First-principles data

B2 FeCo (Pm-3m)
functional: DFT-LDA
bulk modulus: 247 GPa
measured: bulk modulus = 188 GPa (300 K)

zinc blende GaAs (F$\bar{4}$3m)
functional: DFT-LDA
bulk modulus: 75 GPa
measured: bulk modulus = 75.4 GPa (zincblende)

CsBr (P6$_{3}$/mmc)
functional: WC
bulk modulus: 11 GPa
measured: CsBr (CsCl type, Pm-3m): bulk modulus = 15.5 GPa (mean cation polyhedral modulus, equals crystal's by symmetry)

Mg$_{5}$STe$_{4}$ (R3m)
functional: PET-OMat-S (machine-learned potential)
bulk modulus: 36 GPa

cubic ZrN
functional: LAK
bulk modulus: 251 GPa
measured: bulk modulus = 216 GPa (single crystal, from measured single-crystal elastic constants)

Pd (Fm$\bar{3}$m)
functional: DFT (PBE)
remark: doubtful
bulk modulus: 168 GPa
measured: bulk modulus = 193.06 GPa (cubic, 298 K)

BP (P$\bar{6}$m2)
functional: r²SCAN+rVV10
bulk modulus: 71 GPa
measured: BP (F-43m): bulk modulus = 172 GPa

KYSn$_{2}$O$_{6}$ (P4/mmm)
functional: MACE-MPA-0 (machine-learned potential)
bulk modulus: 153 GPa

Co$_{2}$IrAg (Pmm2)
functional: MACE-MPA-0 (machine-learned potential)
bulk modulus: 149 GPa

FeSbI (Pmn21)
functional: DFT (PBEsol)
bulk modulus: 85 GPa

In$_{2}$YAlN$_{4}$ (P3m1)
functional: PET-MAD-S 1.6 (machine-learned potential)
bulk modulus: 139 GPa

Al$_{3}$P$_{2}$As (Cm)
functional: PET-OMat-S (machine-learned potential)
bulk modulus: 77 GPa

B2 AlRh
functional: optB88-vdW
bulk modulus: 197 GPa

rock salt ZrC (Fm$\bar{3}$m)
functional: SCAN
bulk modulus: 232 GPa
measured: bulk modulus = 223 GPa (cubic, polycrystal, 293 K)

NaHg3 (Pm-3m), on the lattice of NaPb3
functional: DFT (PBEsol)
bulk modulus: 7 GPa

cubic BaTiO$_{3}$ (Pm$\bar{3}$m)
functional: MACE-MPA-0 (machine-learned potential)
bulk modulus: 172 GPa
measured: bulk modulus = 200 GPa (cubic perovskite)